Simulation summary

Crystal  Space group  Case  Theory  Remark  Result  experimental value
chalcopyrite ZnGeAs2  I-42d  Bi substituting for Ge, 1 in 8  HSE06 hybrid DFT  -  computed widest gap in the density of states around E<sub>F</sub> 0.209 eV; computed E<sub>gap</sub> (HOMO-LUMO) 0.000 eV  undoped ZnGeAs2 (chalcopyrite, I-42d): band gap = 1.15 eV (at Γ)
trigonal Cd<sub>2</sub>Mg<sub>2</sub>S<sub>3</sub>Te  P3m1  P atom occupying a Te lattice site (PTe), site fraction 1/4  vdW-DF-cx  doubtful: the moment doesn't fit the electron count, so bands are partly filled on this k-mesh  computed widest gap in the density of states around E<sub>F</sub> 0.299 eV; computed E<sub>gap</sub> (HOMO-LUMO) 0.000 eV  -
In4Ga4P3As5  Pm  Bi substituting for As (site 3 of 5), 1 in 10  HSE06 hybrid DFT  -  computed widest gap in the density of states around E<sub>F</sub> 0.666 eV; computed E<sub>gap</sub> (HOMO-LUMO) 0.666 eV  -
rutile SnO2  P42/mnm  Zn substituting for Sn, 1 in 8  DD-RSH-CAM  -  computed widest gap in the density of states around E<sub>F</sub> 2.068 eV; computed E<sub>gap</sub> (HOMO-LUMO) 0.687 eV; net magnetic moment of the simulation cell (spin only) 2 μB; maximum site-projected spin moment 0.387 μB  undoped SnO2 (tetragonal, P42/mnm): band gap = 3.6 eV
trigonal Sn<sub>3</sub>ZrS<sub>5</sub>Se<sub>3</sub>  P3m1  neutral S vacancy (VS) (site 1 of 5), calculated in a cell of 36 atoms  DFT-LDA  -  computed widest gap in the density of states around E<sub>F</sub> 0.390 eV; computed E<sub>gap</sub> (HOMO-LUMO) 0.390 eV  -
Rb2TeN2  C2/c  C substituting for N, 1 in 12  SOGGA  -  computed widest gap in the density of states around E<sub>F</sub> 1.738 eV; computed E<sub>gap</sub> (HOMO-LUMO) 0.000 eV  -
alpha-NaVO3  C2/c  Li substituting for Na (site 2 of 2), 1 in 8  HISS  -  computed widest gap in the density of states around E<sub>F</sub> 5.529 eV; computed E<sub>gap</sub> (HOMO-LUMO) 5.529 eV  undoped NaVO3 (C2/c): band gap = 3.1 eV (powder, 295 K, diffuse reflectance)
monoclinic AlGa<sub>2</sub>N<sub>3</sub>  Cc  P atom occupying a N lattice site (PN) (site 2 of 3), site fraction 1/24  CAM-B3LYP  -  computed widest gap in the density of states around E<sub>F</sub> 6.470 eV; computed E<sub>gap</sub> (HOMO-LUMO) 6.470 eV  AlGa2N3 (alloy, P63mc): band gap = 4.09 eV (film, photoluminescence peak)
orthorhombic Cs<sub>2</sub>GeAs<sub>2</sub>  Ibam  -  HSE06 hybrid DFT  -  computed widest gap in the density of states around E<sub>F</sub> 1.631 eV; computed E<sub>gap</sub> (HOMO-LUMO) 1.631 eV  -
orthorhombic InLaOSe<sub>2</sub>  Aem2  neutral Se vacancy (VSe) (next to 1 In), calculated in a cell of 30 atoms  DD-r2SCANH  -  computed widest gap in the density of states around E<sub>F</sub> 1.915 eV; computed E<sub>gap</sub> (HOMO-LUMO) 1.915 eV  -
Co2P2O7  P21/c  -  M05-2X  not the ground state  computed widest gap in the density of states around E<sub>F</sub> 9.632 eV; computed E<sub>gap</sub> (HOMO-LUMO) 9.632 eV; maximum site-projected spin moment 2.819 μB  -
hexagonal Zn<sub>3</sub>STe<sub>2</sub>  P6<sub>3</sub>mc  neutral S-on-Te antisite (STe) (site 1 of 2), calculated in a cell of 36 atoms  HSE06 hybrid DFT  -  computed widest gap in the density of states around E<sub>F</sub> 1.274 eV; computed E<sub>gap</sub> (HOMO-LUMO) 1.274 eV  -
Cu2ZnSiS2Te2  C2  Se substituting for Te, 1 in 8  GW (G0W0 from r2SCAN)  -  computed widest gap in the density of states around E<sub>F</sub> 1.514 eV; computed E<sub>gap</sub> (HOMO-LUMO) 1.514 eV  -
trigonal TiHf<sub>3</sub>S<sub>2</sub>Se<sub>6</sub>  P3m1  -  HSE06+D3(BJ)  -  computed widest gap in the density of states around E<sub>F</sub> 0.582 eV; computed E<sub>gap</sub> (HOMO-LUMO) 0.582 eV  -
gallium selenide  -  neutral Ga-on-Se antisite (GaSe) in a sheet, calculated in a cell of 36 atoms  HSE06 hybrid DFT  -  computed widest gap in the density of states around E<sub>F</sub> 0.979 eV; net magnetic moment of the simulation cell (spin only) 1 μB; maximum site-projected spin moment 0.179 μB  -
B8N3P4As  Pmm2  -  optPBE-vdW  -  computed widest gap in the density of states around E<sub>F</sub> 0.717 eV; computed E<sub>gap</sub> (HOMO-LUMO) 0.717 eV  -
monoclinic Al<sub>3</sub>Ga<sub>3</sub>P<sub>4</sub>As<sub>2</sub>  Cm  neutral Al vacancy (VAl) (next to 3 As and 1 P), calculated in a cell of 36 atoms  HSE06 hybrid DFT  doubtful: a missing or small moment may come from starting with too little spin, or none  computed widest gap in the density of states around E<sub>F</sub> 1.601 eV; computed E<sub>gap</sub> (HOMO-LUMO) 0.000 eV  -
rhombohedral Zn<sub>3</sub>Cd<sub>2</sub>Mg<sub>2</sub>O<sub>7</sub>  R3m  neutral Zn-on-Mg antisite (ZnMg) (site 2 of 2), calculated in a cell of 42 atoms  DFT-LDA  -  computed widest gap in the density of states around E<sub>F</sub> 0.286 eV; computed E<sub>gap</sub> (HOMO-LUMO) 0.286 eV  -
rhombohedral ZrV<sub>2</sub>MnO<sub>6</sub>  R3  -  HISS  doubtful  computed widest gap in the density of states around E<sub>F</sub> 3.571 eV  -
cubic aluminum nitride  F-43m  Cr atom occupying an Al lattice site (CrAl), site fraction 1/27  r2SCAN meta-GGA  doubtful: the run may have ended in a false, metastable or unconverged electronic or spin state  computed widest gap in the density of states around E<sub>F</sub> 1.352 eV; computed E<sub>gap</sub> (HOMO-LUMO) 0.000 eV  undoped AlN (zincblende, F-43m): band gap = 5.34 eV
Cd4Hg2S3Se3  Pmm2  neutral Cd vacancy (site 4 of 4), 24-atom cell  HSE06 hybrid DFT  -  computed widest gap in the density of states around E<sub>F</sub> 1.320 eV; computed E<sub>gap</sub> (HOMO-LUMO) 0.000 eV  -
triclinic AlIn<sub>4</sub>As<sub>3</sub>Sb<sub>2</sub>  P1  -  HSE06 hybrid DFT  -  computed widest gap in the density of states around E<sub>F</sub> 0.277 eV; computed E<sub>gap</sub> (HOMO-LUMO) 0.277 eV  -
Zr3GeO8  I-42m  Na substituting for Zr (8-fold site), 1 in 6  PBE0  -  computed widest gap in the density of states around E<sub>F</sub> 3.118 eV; computed E<sub>gap</sub> (HOMO-LUMO) 0.995 eV; net magnetic moment of the simulation cell (spin only) 3 μB; maximum site-projected spin moment 0.730 μB  -
Ga2Al3PAs4  R3m  neutral Al-on-P antisite, 70-atom cell  GW (G0W0 from r2SCAN)  -  computed widest gap in the density of states around E<sub>F</sub> 1.121 eV  -